DFT results

formula; space group; system; functional; remark; result; expt.
K2AlF5; P4/mmm; -; GGA-PBEsol; -; cell volume per atom 16.2 Å³/atom; volume = 16.45 Å³/atom (diffraction)
Na2AsInTe4; P2/m; -; GGA-PBEsol; without LO-TO splitting; highest Γ-point phonon frequency 186 cm-1; -
zinc-blende BeTe; -; +3.38% shear strain between [110] and [001]; HSE06+BSE; -; n(589 nm) with excitonic effects 3.000; unstrained BeTe (F-43m): refractive index = 2.65 (at 589 nm)
tetragonal CuScGeS4; I-4; -; PET-OMat-S (machine-learned potential); -; minimum optical phonon frequency ω_min at the Γ point (imaginary modes negative) 78.14 cm-1; -
orthorhombic Cr2InB2; Cmmm; +3% uniaxial strain along [010]; GGA-PBEsol; -; cell volume per atom 10.7 Å³/atom; -
hexagonal AgIn2; P63/mmc; -; HSEsol; -; theoretical band gap 0.00 eV; AgIn2 (C16, I4/mcm): band gap = 0 eV (a metal, no gap)
monoclinic ordered Cs0.2K0.6Na0.2H; Cm; -; LDA; doubtful: the cell and its end members may not have kept one structure; ΔH_mix relative to CsK4H5 (C2/m) and CsNa4H5 (C2/m) 12.96 meV per atom; -
Ti2Pt2GeSn; R3m; -; HSE; -; theoretical band gap 1.37 eV; -
tetragonal NiCu2; I4/mmm; -0.8% uniaxial strain along [110]; HSE; -; cell volume per atom 11.4 Å³/atom; -
hexagonal ZrAu2Al; P63/mmc; -; r²SCAN; -; enthalpy of formation -0.60 eV per atom; -
orthorhombic HfRhPtAu; Pmmm; -; GGA-PBEsol; -; enthalpy of formation -0.84 eV per atom; -
cubic Pt7Ag; Fm-3m; -; r²SCAN; -; enthalpy of formation -0.02 eV per atom; -
tetragonal MgAgP; P4/nmm; -; HSE; -; theoretical band gap 0.19 eV; -
La4Ti3O12; R-3; +0.75% biaxial strain in the (0001) plane; PET-OMAD-S (machine-learned potential); doubtful: this method may have relaxed the cell to another structure than the given one; cell volume per atom 12.9 Å³/atom; unstrained La4Ti3O12 (R-3): volume = 12.33 Å³/atom (diffraction)
tetragonal Li4OBr2; I4/mmm; -; RPA@r2SCAN; -; enthalpy of formation -1.93 eV per atom; -
tetragonal ZrSi3C4; P-4m2; -; GLLB-SC; -; CBM effective mass 0.40 m₀; -